{"compound": "epsilon-indium monoselenide", "system": "-0.8% (0001) biaxial strain", "measured": "unstrained InSe (P-6m2): highest zone-centre phonon 226 cm⁻¹ (Raman scattering)", "method": "LDA", "remark": "without LO-TO splitting", "highest zone-center phonon frequency [cm-1]": 234}
{"compound": "WCrGe2Si2", "space_group": "Amm2", "system": "-1% biaxial strain in the (100) plane", "method": "PBE", "remark": "doubtful", "density of states within about 0.2 eV of the Fermi level [states/eV per atom]": 0.158}
{"compound": "Al5P3Sb2", "space_group": "R3m", "method": "LDA", "calculated band gap [eV]": 0.33}
{"compound": "InGa3Al2As6", "space_group": "C2, no. 5", "system": "shear strain of +5.4% between the [001] and [010] directions", "method": "PET-OMat-S+D3(BJ) (machine-learned potential)", "energy relative to the unstrained cell [meV/atom]": 10.33, "shear stress [GPa]": 2.584}
{"compound": "cubic LAO", "space_group": "Pm-3m, no. 221", "system": "biaxially strained by +2.4% in the (001) plane, cell otherwise fixed", "method": "PBEsol", "remark": "doubtful", "hole mass (harmonic mean over directions) [m_e]": 0.901}
{"compound": "Cu6SnGa", "space_group": "Pmm2", "method": "PBE", "remark": "doubtful: it includes the strain energy of another functional's geometry", "formation energy [eV/atom]": -0.02}
{"compound": "O3-NaScO2", "measured": "volume 11.77 Å³/atom (diffraction)", "method": "PBE", "volume [Å³/atom]": 12.0}
{"compound": "WGeSi", "space_group": "I4mm, no. 107", "method": "PBEsol", "density of states within about 0.2 eV of the Fermi level [states/eV per atom]": 0.150, "mean Fermi velocity [10⁵ m/s]": 4.992, "shear modulus (Hill average) [GPa]": 168.4, "Young's modulus (Hill average) [GPa]": 401.1, "elastic constant C11 [GPa]": 391.6, "elastic constant C12 [GPa]": 139.9}
{"compound": "molybdenum ditelluride (MoTe2)", "system": "2D form", "method": "HSE06@PBE", "calculated band gap [eV]": 1.68}
{"compound": "rock-salt sodium hydride", "measured": "density 1.396 g/cm³ (rock-salt), a = 4.89 Å (rock salt)", "method": "PBEsol", "density [g/cm³]": 1.447, "mean distance to the nearest neighbour [Å]": 2.397, "lattice constant a [Å]": 4.794, "mean distance from the Na site to its 6 nearest neighbours [Å]": 2.397}
{"compound": "iron (Fe)", "space_group": "Im-3m, no. 229", "system": "+1.6% (001) biaxial strain", "measured": "unstrained Fe (Im-3m): saturation moment per atom 2.2 μB (bulk)", "method": "PBE", "net magnetic moment [μB/atom]": 2.11}
{"compound": "Nb2MnB2", "space_group": "P4/mbm", "system": "no spin", "method": "TPSS", "remark": "doubtful: it includes the strain energy of another functional's geometry", "energy relative to the ferromagnetic start [meV per Mn atom]": 13.51}
{"compound": "ScVW", "space_group": "Imma, no. 74", "method": "PBE", "remark": "doubtful", "density of states within about 0.2 eV of the Fermi level [states/eV per atom]": 1.729}
{"compound": "γ-In2Se3", "space_group": "P61", "measured": "band gap 1.81 eV (γ)", "method": "vdW-DF-cx", "calculated band gap [eV]": 1.07}
{"compound": "MgZnO2", "space_group": "P4/mmm", "method": "MACE-MPA-0 (machine-learned potential)", "remark": "without LO-TO splitting", "highest zone-center phonon frequency [cm-1]": 460}
{"compound": "Si4CGe3", "space_group": "Amm2, no. 38", "system": "uniaxial [100] strain of +3%", "method": "PBEsol", "lattice constant a [Å]": 3.821, "lattice constant b [Å]": 7.464, "lattice constant c [Å]": 10.38, "density [g/cm³]": 3.841, "mean distance to the nearest neighbour [Å]": 2.169, "shortest distance from Ge to its first shell of neighbours [Å]": 2.309}
{"compound": "B2 ZnEr", "method": "r²SCAN", "volume [Å³/atom]": 21.8}
{"compound": "Hf2MoTiO8", "space_group": "P-42m, no. 111", "method": "r²SCAN", "remark": "doubtful: it includes the strain energy of another functional's geometry", "formation energy [eV/atom]": -3.24}
{"compound": "thortveitite-type manganese(II) pyrophosphate", "system": "-0.5% (100) biaxial strain", "method": "HSE06", "net magnetic moment [μB/atom]": 0.91}
{"compound": "barium stannate (BaSnO3)", "space_group": "I4/m, no. 87", "system": "constrained to the BaTiO3 lattice", "method": "PBE", "hole mass (harmonic mean over directions) [m_e]": 3.108}
{"compound": "zinc-blende cadmium sulphide", "measured": "CdS (F-43m): highest zone-centre phonon 246 cm⁻¹ (film, 4.1 nm, 100 K, in situ resonant Raman)", "method": "PBE", "remark": "without LO-TO splitting", "highest zone-center phonon frequency [cm-1]": 216}
{"compound": "lead indium niobate (Pb2InNbO6)", "space_group": "Amm2, no. 38", "method": "PBEsol", "remark": "without LO-TO splitting", "highest zone-center phonon frequency [cm-1]": 731}
{"compound": "titanium aluminide (TiAl)", "space_group": "P-6m2, no. 187", "system": "-0.8% (11-20) biaxial strain", "method": "PET-OMat-S (machine-learned potential)", "remark": "without LO-TO splitting", "highest zone-center phonon frequency [cm-1]": 340}
{"compound": "Y2Sc3N5", "space_group": "C2/m", "system": "-1.6% uniaxial strain along [100]", "method": "PBEsol", "lattice constant a [Å]": 10.70, "lattice constant b [Å]": 3.282, "lattice constant c [Å]": 8.021, "density [g/cm³]": 5.153, "mean distance to the nearest neighbour [Å]": 2.262, "shortest distance from N to its first shell of neighbours [Å]": 2.238}
{"compound": "ceria (CeO2)", "space_group": "Fm-3m", "measured": "band gap 3.2 eV (fluorite, single crystal, UV-visible absorption)", "method": "PBE+SOC", "calculated band gap [eV]": 1.84}
{"compound": "RbBiF4", "space_group": "R-3m, no. 166", "method": "PBEsol", "lowest optical phonon at the zone centre (negative if imaginary) [cm⁻¹]": 47.93}
{"compound": "Mg2TiGeO6", "space_group": "R3, no. 146", "method": "B3LYP+D3(BJ)", "calculated smallest direct gap [eV]": 5.160}
{"compound": "orthorhombic GeS2", "space_group": "Fdd2", "measured": "volume 24.82 Å³/atom (diffraction)", "method": "PBE+D3(BJ)", "volume [Å³/atom]": 25.1}
{"compound": "Mg3Sb2P4", "space_group": "P-43m, no. 215", "method": "MACE-MPA-0 (machine-learned potential)", "lowest optical phonon at the zone centre (negative if imaginary) [cm⁻¹]": 91.16}
{"compound": "LaFe3Si2", "space_group": "P6/mmm, no. 191", "system": "NSP calculation", "method": "PBE", "energy relative to the ferromagnetic start [meV per Fe atom]": 112.0}
{"compound": "InAuNiSn", "space_group": "P3m1, no. 156", "method": "r²SCAN", "remark": "doubtful: it includes the strain energy of another functional's geometry", "formation energy [eV/atom]": -0.22}
{"compound": "Tl3VSe4", "space_group": "I-43m, no. 217", "system": "-4.5% (001) biaxial strain", "method": "LDA", "volume [Å³/atom]": 25.6}